At the DFT (PBE) level, the (110) surface of chalcopyrite lithium indium telluride (4.6 Å film) shows a calculated Eg (direct) of 1.762 eV. In experiments on bulk LiInTe2 (tetragonal, I-42d), the band gap is 1.5 eV (direct).
According to PBE0@PBE, the (11-20) surface of Al2CS (space group R3m) (6.9 Å film) has a calculated Eg (direct) of 2.704 eV.
At the DFT (PBE) level, the (11-20) surface of Mg2SSe (space group P3m1) (8.3 Å film) shows a calculated Eg (direct) of 2.999 eV.
At the hybrid DFT (HSE06) level, cadmium oxide (space group F-43m) shows a calculated Eg (direct) of 1.008 eV. In the lab, CdO (Fm-3m) shows a smallest direct gap of 2.2 eV.
At the revPBE+D3(BJ) level, a sheet of BiSbSeTe2 (space group R3m) (2 layers) shows a calculated Eg (direct) of 0.525 eV.
According to PBEsol+D3(BJ), an isolated sheet of In2TeSe (space group R3m) (2 layers) has a calculated Eg (direct) of 0.828 eV.
According to rev-vdW-DF2, In4TeSeS2 (space group Cm) has a calculated Eg (direct) of 0.363 eV.
According to DFT (PBE), the (100) surface of silver copper sulfide (space group Cmcm) (3.9 Å film) has a calculated Eg (direct) of 2.531 eV. Experimentally, bulk AgCuS (room-temperature orthorhombic (beta), Cmc21) has a band gap of 0.9 eV (optical diffuse reflectance).
At the PBE0@PBE level, the (010) surface of InGa5As6 (space group Cm) (6.1 Å film) shows a calculated Eg (direct) of 1.851 eV.
At the HSE06@PBE level, GaAl2P3 (space group Cc) shows a calculated Eg (direct) of 2.693 eV.
At the revPBE+D3(BJ) level, Li2AgSb (space group Cmcm) shows a calculated Eg (direct) of 0.230 eV.
According to hybrid DFT (HSE06), ScAlN2 (space group P3m1) has a calculated Eg (direct) of 4.523 eV.
According to DFT (r2SCAN), the (11-20) surface of CaGaGeH (space group P3m1) (6.2 Å film) has a calculated Eg (direct) of 0.685 eV.
According to hybrid DFT (HSE06), the (110) surface of 3C-silicon carbide (18.6 Å film, hydrogen-capped) has a calculated Eg (direct) of 2.552 eV. Measurements on bulk SiC (cubic, F-43m) find a smallest direct gap of 6.0 eV (300 K).
At the DFT (PBE) level, the (10-10) surface of wurtzite magnesium telluride (7.9 Å film) shows a calculated Eg (direct) of 2.685 eV. In the lab, bulk MgTe (β, wurtzite, P63mc) shows a band gap of 3.49 eV (direct).
According to HSE06@PBE, the (010) surface of InGaAlAs3 (space group Cm) (4.1 Å film) has a calculated Eg (direct) of 2.430 eV.